At the DFT-PBE level, Ho2Sc2Co7Si2 (space group Pbam) shows a volume per atom of 14.7 A^3/atom.
According to DFT-PBE, VHfNbO6 (space group Cm) (on the lattice of VTiNbO6) has an average DOS within approximately ±0.2 eV of the Fermi level of 0.433 states/eV per atom, a spin polarization ratio near the Fermi energy of 89.62 % and a maximum spin magnetic moment on a single atom of 1.647 μ_B.
According to MACE-MPA-0 (machine-learned potential), La4Y2O9 (space group R3) (-0.5% biaxial strain in the (0001) plane) has a volume per atom of 15.6 A^3/atom.
At the RPBE level, cotunnite-type SrH$_2$ ((001)-plane biaxial strain: -2.4%) shows a theoretical minimum direct band gap of 3.946 eV.
According to MACE-MPA-0 (machine-learned potential), tetragonal SrCaVO$_4$ (strontium calcium vanadium oxide) (space group I4mm, No. 107) has a volume per atom of 13.1 A^3/atom.
At the DFT (LDA) level, trigonal B$_2$NP (space group P3m1, No. 156) shows an average DOS within approximately ±0.2 eV of the Fermi level of 0.174 states/eV per atom.
According to DFT-r2SCAN, tetragonal BeO (beryllium oxide) (space group P4$_2$/mnm, No. 136) ((001)-plane biaxial strain: -2%) has a static relative permittivity of 6.6. In experiments on unstrained BeO (P63mc), the static permittivity is 6.7 (at 10 GHz).
According to MACE-MPA-0 (machine-learned potential), CuIn2O4 (space group Fd-3m) has a volume per atom of 13.2 A^3/atom. When CuIn2O4 (I4/mmm) is measured, the volume is 13.51 Å³/atom (diffraction).